Calculated properties

When GePbCSn [P3m1] is calculated with LDA (remark: doubtful: it includes the strain energy of another functional's geometry), the formation energy per atom is 0.8 eV atom⁻¹.

We ran SevenNet-0 (machine-learned potential) on ZrOS [I-4m2] and found that its formation energy per atom is -1.9 eV atom⁻¹.

We ran vdW-DF-cx on Li2TiWO6 [R3] and found that its formation energy per atom is -2.7 eV atom⁻¹.

When copper indium sulfide [No. 194] is calculated with SevenNet-l3i5 (machine-learned potential), the formation energy per atom is -0.4 eV atom⁻¹. As measured, CuInS2 (I-42d) has a formation enthalpy of -222 kJ/mol (give or take 0.034, from 902 to 1,110 K, by Knudsen-cell mass spectrometry).

We ran PET-OMat-S (machine-learned potential) on NbWSe3Te [P3m1] (remark: doubtful: it includes the strain energy of another functional's geometry) and found that its formation energy per atom is -0.5 eV atom⁻¹.

We ran PBEsol on CuScW₂O₈ [No. 3] and found that its formation energy per atom is -2.3 eV atom⁻¹.

We ran PET-MAD-S 1.6 (machine-learned potential) on BaPbF₂Cl₂ [No. 166] and found that its formation energy per atom is -2.6 eV atom⁻¹.

We ran PET-OMat-S+D3(BJ) (machine-learned potential) on ZrCl4 [C2/c] and found that its formation energy per atom is -2.1 eV atom⁻¹. Measurements on ZrCl4 (P2/c) find a formation enthalpy of -234.17 kcal/mol (298 K, chlorination calorimetry).

We ran PBE on Fe2CoNi [P3m1] and found that its formation energy per atom is 0.1 eV atom⁻¹.

When CoPtPdNi [No. 47] is calculated with PBE, the formation energy per atom is 0.0 eV atom⁻¹.

We ran rVV10 on In2TeO3 [Pma2] and found that its formation energy per atom is -0.9 eV atom⁻¹.

We ran PBE+U on Li₂FeAs₂O₇ [No. 2] and found that its formation energy per atom is -1.9 eV atom⁻¹.

We ran SevenNet-l3i5 (machine-learned potential) on K₂CuAsCl₆ [No. 225] and found that its formation energy per atom is -1.2 eV atom⁻¹.

When Na2InSn [P63/mmc] is calculated with MACE-MPA-0 (machine-learned potential), the formation energy per atom is -0.1 eV atom⁻¹.

When NaMgBO₃ [No. 15] is calculated with PBE, the formation energy per atom is -2.3 eV atom⁻¹.

We ran PBEsol on Ru₄BiP [No. 99] and found that its formation energy per atom is 0.2 eV atom⁻¹.

When YSc₂In₂N₅ [No. 8] is calculated with MACE-MPA-0 (machine-learned potential), the formation energy per atom is -1.0 eV atom⁻¹.

We ran r2SCAN on 15R-zinc sulfide (remark: doubtful: it includes the strain energy of another functional's geometry) and found that its formation energy per atom is -1.0 eV atom⁻¹. In the lab, ZnS (phase not stated) shows a formation enthalpy of -205 kJ/mol (298 K).

When Tl₂VO₂F [No. 12] is calculated with PBE+U, the formation energy per atom is -1.7 eV atom⁻¹.

When LaZrNO₂ [No. 51] is calculated with SevenNet-0 (machine-learned potential), the formation energy per atom is -2.6 eV atom⁻¹.

When GeSi₅C₅Sn [No. 8] is calculated with MACE-MPA-0 (machine-learned potential), the formation energy per atom is 0.2 eV atom⁻¹.

When In₅NP₄ [No. 160] is calculated with PBE, the formation energy per atom is -0.1 eV atom⁻¹.

We ran PBEsol on Fe₆Co₅Mn [No. 47] and found that its formation energy per atom is 0.0 eV atom⁻¹.

When TaV₂MoS₆ [No. 146] is calculated with PBEsol (remark: not the ground state; doubtful: it includes the strain energy of another functional's geometry), the formation energy per atom is -0.9 eV atom⁻¹.

When HfNb₃Si₄ [No. 25] is calculated with PBE, the formation energy per atom is -0.4 eV atom⁻¹.

We ran TPSS on Pt₆InSb [No. 123] (remark: doubtful: it includes the strain energy of another functional's geometry) and found that its formation energy per atom is -0.3 eV atom⁻¹.

When Na2H2SbI [Pm] is calculated with PBE, the formation energy per atom is -0.4 eV atom⁻¹.

When cobalt digermanide [No. 64] is calculated with MACE-MPA-0 (machine-learned potential), the formation energy per atom is -0.2 eV atom⁻¹.

When ScBP₂ [No. 8] is calculated with PBE, the formation energy per atom is -0.6 eV atom⁻¹.

We ran LDA on SbVAs2Cl2 [P3m1] (remark: doubtful: it includes the strain energy of another functional's geometry) and found that its formation energy per atom is -0.4 eV atom⁻¹.

We ran r2SCAN on In4AsN3 [Cm] and found that its formation energy per atom is 0.0 eV atom⁻¹.

When InGa₃P₃Sb [No. 25] is calculated with PBE, the formation energy per atom is -0.3 eV atom⁻¹.